Computed values

BaGe<sub>2</sub> [P-3m1, #164] | HISS | V/N 27.5 A^3/atom [measured: BaGe2 (I41/amd): volume = 27.76 Å³/atom (diffraction)]
Ir<sub>2</sub>RhCu [I-4m2, #119], on the lattice of Ir2RhPt | PBEsol | DOS near E<sub>F</sub> (about ±0.2 eV) 1.101 states/eV per atom | ⟨v<sub>F</sub>⟩ 3.454 10⁵ m/s | direction-averaged ω<sub>p</sub> 5.628 eV | ħω_p,ab 6.432 eV | ω<sub>p</sub> ∥ c 3.502 eV | directionally averaged resistivity–mean free path product 6.755 10⁻¹⁶ Ω m²
TiSn<sub>2</sub> [I4/mcm, #140] | r2SCAN | lowest ω<sub>opt</sub>(Γ) (< 0 if imaginary) 59.46 cm⁻¹
Nb<sub>2</sub>CuC [R-3m, #166], on the lattice of Nb2AuC | LAK | DOS near E<sub>F</sub> (about ±0.2 eV) 0.591 states/eV per atom | ⟨v<sub>F</sub>⟩ 4.006 10⁵ m/s
Au<sub>2</sub>Ag<sub>3</sub>In [P-6m2, #187] | SevenNet-l3i5 (machine-learned potential) | lowest ω<sub>opt</sub>(Γ) (< 0 if imaginary) 25.30 cm⁻¹
GaSiIO<sub>6</sub> [P312, #149] | r2SCAN | conduction-band effective mass 0.51 mₑ
Ce<sub>4</sub>Mn<sub>4</sub>Si<sub>3</sub>Ge [I4mm, #107] | r2SCAN | formation energy -0.35 eV/atom
Ba<sub>2</sub>LaLuPd<sub>4</sub>P<sub>4</sub> [C2/m, #12] | PBEsol | formation energy -1.15 eV/atom
SbP<sub>3</sub> [R3, #146] | r2SCAN | V/N 23.2 A^3/atom
Au<sub>2</sub>GeSSe<sub>2</sub> [Cmc2<sub>1</sub>, #36] | rev-vdW-DF2 | calculated direct band gap 0.897 eV
Pb<sub>3</sub>Ge<sub>2</sub>Sn [P3m1, #156] | PBEsol | formation energy 0.29 eV/atom
Ga<sub>4</sub>SiGeSe<sub>2</sub> [I-4, #82] | HSE06 | polycrystalline longitudinal elastic wave velocity v<sub>l</sub> 4.811 km/s | transverse elastic wave velocity in the polycrystal 2.780 km/s | Debye temperature Θ<sub>D</sub> from the average sound velocity 320.0 K
Rh<sub>2</sub>PtNiAl<sub>4</sub> [R-3m, #166] | r2SCAN | V/N 13.2 A^3/atom
Rb4SeTe [R-3m] | HSE06 (remark: without LO-TO splitting) | top zone-centre optical mode 101 cm⁻¹
In2Ga3Al2As7 [R3m] | PET-MAD-S 1.6 (machine-learned potential) | c<sub>44</sub> 30.24 GPa | ν<sub>H</sub> 0.266 | Vickers hardness H<sub>V</sub> from an empirical formula 5.196 GPa | polycrystalline longitudinal elastic wave velocity v<sub>l</sub> 4.673 km/s | transverse elastic wave velocity in the polycrystal 2.639 km/s | Debye temperature Θ<sub>D</sub> from the average sound velocity 301.2 K
In<sub>3</sub>TiRh<sub>4</sub> [P4/mmm, #123] | r2SCAN | lowest ω<sub>opt</sub>(Γ) (< 0 if imaginary) 103.2 cm⁻¹
SnPbCdO2Cl2 [Cm] | r2SCAN+rVV10 | mean nearest-neighbour (NN) distance of tin for a coordination number of 3 2.192 Å | mean nearest-neighbour (NN) distance of lead for a coordination number of 3 2.342 Å
Na<sub>6</sub>B<sub>2</sub>AsP<sub>3</sub> [R3, #146] | r2SCAN | ρ<sub>calc</sub> 1.974 g/cm3 | mean nearest-neighbor separation 2.348 Å | unit-cell parameter a 8.002 Å | cell length c 14.90 Å | mean distance between the sodium site and the 9 closest atoms 3.195 Å
Nb<sub>2</sub>TiSiC<sub>4</sub> [P3m1, #156], +4.5% shear strain between [1-100] and [0001] | PET-OMat-S (machine-learned potential) | lowest ω<sub>opt</sub>(Γ) (< 0 if imaginary) 69.05 cm⁻¹
Cs<sub>2</sub>NaFeCl<sub>6</sub> double perovskite, +1.5% shear strain between [001] and [110] | HSE06 | largest single-site spin moment (m<sub>max</sub>) 4.197 μ_B | strain-induced change in total energy 0.236 meV per atom | shear stress σ<sub>s</sub> 0.177 GPa [measured: unstrained Cs2NaFeCl6 (Fm-3m): ordered moment = 3.4 μB (for Fe, 1.5 K, neutron powder diffraction)]
TaTi<sub>3</sub>Sb<sub>2</sub>P<sub>2</sub> [P3m1, #156] | r2SCAN+SOC | DOS near E<sub>F</sub> (about ±0.2 eV) 0.392 states/eV per atom
B20 PdAl, +2.25% shear strain between [110] and [001] | MEAM (force field) | lowest ω<sub>opt</sub>(Γ) (< 0 if imaginary) 92.09 cm⁻¹
KCsO [P4/nmm, #129] | SevenNet-l3i5 (machine-learned potential) | formation energy -0.86 eV/atom
MoPt2-type WPt<sub>2</sub>, at 12 GPa | LAK | DOS near E<sub>F</sub> (about ±0.2 eV) 0.513 states/eV per atom | ⟨v<sub>F</sub>⟩ 6.043 10⁵ m/s
Zn<sub>2</sub>Ga<sub>2</sub>O<sub>5</sub> [R3m, #160] | PBEsol | conduction-band effective mass 0.19 mₑ
MgSb<sub>4</sub>O<sub>8</sub> [P-1, #2], on the lattice of MgBi4O8 | HSE06 | lowest ω<sub>opt</sub>(Γ) (< 0 if imaginary) -189.1 cm⁻¹
BaLa<sub>3</sub>Pd [Pm-3m, #221] | AM05 (remark: without LO-TO splitting) | top zone-centre optical mode 150 cm⁻¹
ordered Ge<sub>0.75</sub>Si<sub>0.25</sub> [R3m, #160], -1% biaxial strain in the (0001) plane | HSE06 | calculated energy gap 0.94 eV
Pb<sub>2</sub>Sn<sub>2</sub>S<sub>3</sub>Se [R-3m, #166], -3% uniaxial strain along [0001] | PBEsol | strain-induced change in total energy 3.636 meV per atom | σ (uniaxial, tension positive) -1.491 GPa
TiSi4C5 [I-4], +1.2% biaxial strain in the (001) plane | r2SCAN | ε<sub>zz</sub> (z normal to the (001) plane) -1.072 %
Ti<sub>3</sub>Si [Pm-3n, #223] | PET-OMat-S (machine-learned potential) | formation energy -0.45 eV/atom
CuTlSe2 [I-42d], on the lattice of CuInSe2 | r2SCAN (remark: without LO-TO splitting) | top zone-centre optical mode 213 cm⁻¹